DFT results

Q: What does PET-MAD-S 1.6 (machine-learned potential) give for CuAgGa4As2S4 (C222)?
A: The volume is 21.1 Å³ per atom.

Q: What does DFT (PBEsol) give for CoNi3Ga4Ge4 (I-42m) (-1.2% uniaxial strain along [110])?
A: The volume is 14.1 Å³ per atom.

Q: What does BEEF-vdW give for Au2Bi2O2SSe (P4mm)?
A: The volume is 19.4 Å³ per atom.

Task: estimate the r2SCAN+D3(BJ) result for In5NP3As (Imm2) (-2% uniaxial strain along [100]).
Answer: volume 23.3 Å³ per atom

Task: estimate the DFT (PBEsol) result for BaAgGa6 (P4/mmm).
Answer: volume 20.5 Å³ per atom

Task: estimate the HSE06 hybrid DFT result for TaVIn (Imma).
Answer: volume 17.2 Å³ per atom

Q: What does DFT (PBEsol) give for LuAsO4 (P4/nbm)?
A: The volume is 11.0 Å³ per atom.
In experiments on LuAsO4 (I41/amd), the volume is 12.53 Å³/atom (diffraction).

Q: What does r2SCAN meta-GGA give for RuCuAl (I4mm)?
A: The volume is 12.9 Å³ per atom.